rhombohedral K<sub>2</sub>RbLaI<sub>6</sub> (R3, rhombohedral) | DFT-PBEsol | average volume per atom 49.5 A^3/atom
K2TiF6 (Fm-3m) | DFT-HSE06 | average volume per atom 16.5 A^3/atom; vs lab value: K2TiF6 (P-3m1): volume 14.63 Å³/atom (diffraction)
orthorhombic MgCd<sub>4</sub>SSe<sub>4</sub> (Imm2, orthorhombic) | DFT-PBEsol | average volume per atom 27.0 A^3/atom
monoclinic In<sub>4</sub>BAs<sub>2</sub>PSb<sub>2</sub> (Cm, monoclinic), ε<sub>biax</sub> = -0.8% in the (001) plane | DFT-r2SCAN | average volume per atom 26.5 A^3/atom
orthorhombic GaAl<sub>3</sub>N<sub>3</sub>P (Amm2, orthorhombic) | PET-OMat-S (machine-learned potential) | average volume per atom 13.0 A^3/atom
Cd2PbS3 (P63mc) | DFT-PBEsol | average volume per atom 27.6 A^3/atom
tetragonal Ag<sub>3</sub>InAl<sub>2</sub>Se<sub>6</sub> (I-4, tetragonal) | DFT-PBEsol | average volume per atom 25.1 A^3/atom
rhombohedral ordered Ga<sub>0.5</sub>Al<sub>0.5</sub>P (R3m, rhombohedral) | r2SCAN+D3(BJ) | average volume per atom 20.3 A^3/atom
orthorhombic WP, +1% strain applied along the [100] axis | MACE-MPA-0 (machine-learned potential) | average volume per atom 14.7 A^3/atom; vs lab value: unstrained WP (Pnma): volume 14.39 Å³/atom (diffraction)
tetragonal Ba<sub>2</sub>FeAuN (P4/mmm, tetragonal) | r2SCAN+rVV10 | average volume per atom 24.5 A^3/atom
monoclinic MgPb<sub>5</sub>SSe<sub>5</sub> (P2/m, monoclinic) | DFT-HSE06 | average volume per atom 27.5 A^3/atom
orthorhombic PbCd<sub>4</sub>Te<sub>5</sub> (Imm2, orthorhombic) | DFT-PBEsol | average volume per atom 36.4 A^3/atom
tetragonal Cs<sub>2</sub>SeI<sub>4</sub> (I4/mmm, tetragonal), ε<sub>biax</sub> = -1.5% in the (001) plane | DFT-PBEsol | average volume per atom 48.5 A^3/atom
tetragonal CaLaS<sub>2</sub>F (P4/nmm, tetragonal) | r2SCAN+SOC | average volume per atom 22.9 A^3/atom
tetragonal TiNbAu (P4/nmm, tetragonal) | TM | average volume per atom 17.0 A^3/atom
chalcopyrite CuBSe<sub>2</sub>, ε<sub>biax</sub> = +1.5% in the (001) plane | rVV10 | average volume per atom 17.9 A^3/atom
tetragonal LuTiSn (P4/nmm, tetragonal) | DFT (LDA) | average volume per atom 21.6 A^3/atom
monoclinic AgF<sub>2</sub> (P2<sub>1</sub>/c, monoclinic) | DFT-HSE06 | average volume per atom 15.7 A^3/atom; vs lab value: AgF2 (Pbca): volume 13.59 Å³/atom (diffraction)
KRbNa2Cd2Te4 (C222) | r2SCAN+D3(BJ) | average volume per atom 33.4 A^3/atom
monoclinic BaNa<sub>2</sub>HfSe<sub>3</sub>S (Cm, monoclinic) | MACE-MPA-0 (machine-learned potential) | average volume per atom 28.4 A^3/atom
hcp Ru (P63/mmc) | GFN1-xTB (tight binding) | average volume per atom 14.1 A^3/atom; vs lab value: volume 13.57 Å³/atom (diffraction)
monoclinic In<sub>2</sub>Ga<sub>5</sub>Sb<sub>4</sub>As<sub>3</sub> (Cm, monoclinic) | HSEsol | average volume per atom 27.0 A^3/atom
trigonal InMnGaF<sub>6</sub> (P312, trigonal), ε<sub>biax</sub> = +3% in the (0001) plane | AM05 | average volume per atom 17.2 A^3/atom
NaLiBe2P2 (P-3m1) | optB86b-vdW | average volume per atom 15.4 A^3/atom
monoclinic Ge<sub>6</sub>STe<sub>5</sub> (C2/m, monoclinic) | MACE-MPA-0 (machine-learned potential) | average volume per atom 25.9 A^3/atom
arsenopyrite-type FeAsTe | HSEsol | average volume per atom 17.1 A^3/atom
tetragonal ZrTa<sub>2</sub>W<sub>3</sub> (P4/mmm, tetragonal) | rev-vdW-DF2 | average volume per atom 17.4 A^3/atom
cubic ZnPd<sub>2</sub>Cu (Fm-3m, cubic), ε<sub>biax</sub> = -1.6% in the (110) plane | r2SCAN+SOC | average volume per atom 13.3 A^3/atom
trigonal PtCu<sub>3</sub>Ag<sub>2</sub> (P-3m1, trigonal) | MACE-MPA-0 (machine-learned potential) | average volume per atom 14.8 A^3/atom
orthorhombic NbMnAl<sub>2</sub> (Imm2, orthorhombic) | DFT-HSE06 | average volume per atom 13.9 A^3/atom
tetragonal MgCu<sub>4</sub>Zn<sub>2</sub>Ga (P4/mmm, tetragonal) | r2SCAN+SOC | average volume per atom 13.1 A^3/atom
monoclinic InSb<sub>3</sub>STe<sub>5</sub> (Cm, monoclinic) | r2SCAN+D3(BJ)-ATM | average volume per atom 31.5 A^3/atom